First-principles data

Within r2SCAN, tetragonal PtCdBa in P4/nmm (+2.4% biaxial strain in the (001) plane) is found to have a density of states N(E) averaged over approximately EF ± 0.2 eV of 0.246 states/eV per atom, an E(ε) − E(0) of 3.996 meV/atom and a mean in-plane stress (negative in compression) of 0.963 GPa.
tetragonal Cd₂GeSiAs₄ in I4̄2m was studied in r2SCAN, where its density of states N(E) averaged over approximately EF ± 0.2 eV equals 0.127 states/eV per atom.
Li4AuCu3 in Pmm2 was studied in r2SCAN, where its density of states N(E) averaged over approximately EF ± 0.2 eV equals 0.270 states/eV per atom.
Within HSE06, monoclinic NiFeZr₄Sb₂ in Pm is found to have a density of states N(E) averaged over approximately EF ± 0.2 eV of 0.531 states/eV per atom.
Within PBEsol, rock salt cadmium telluride (+0.75% biaxial strain in the (111) plane) is found to have a density of states N(E) averaged over approximately EF ± 0.2 eV of 0.461 states/eV per atom, an average band velocity magnitude at EF of 5.941 10⁵ m/s, an E(ε) − E(0) of 0.541 meV/atom and a mean in-plane stress (negative in compression) of 0.525 GPa.
tetragonal ZnPd₂Pt₅ in I4/mmm (+1.2% biaxial strain in the (100) plane) was studied in PBEsol, where its density of states N(E) averaged over approximately EF ± 0.2 eV equals 0.998 states/eV per atom, its E(ε) − E(0) equals 2.801 meV/atom and its mean in-plane stress (negative in compression) equals 2.561 GPa.
tetragonal ScCaSb₂ in I4/mmm (+2.4% biaxial strain in the (001) plane) was studied in r2SCAN, where its density of states N(E) averaged over approximately EF ± 0.2 eV equals 0.668 states/eV per atom and its mean in-plane stress (negative in compression) equals 1.946 GPa.
rhombohedral Pd₃Co in R3̄m (at 15 GPa) was studied in HSE06, where its density of states N(E) averaged over approximately EF ± 0.2 eV equals 0.383 states/eV per atom, its spin polarisation near the Fermi level equals -36.23 % and its maximum local spin moment equals 2.293 Bohr magnetons. In the lab, Pd3Co (alloy, Fm-3m) at ambient pressure shows an ordered moment of 2 μB (for Co, neutron diffuse scattering).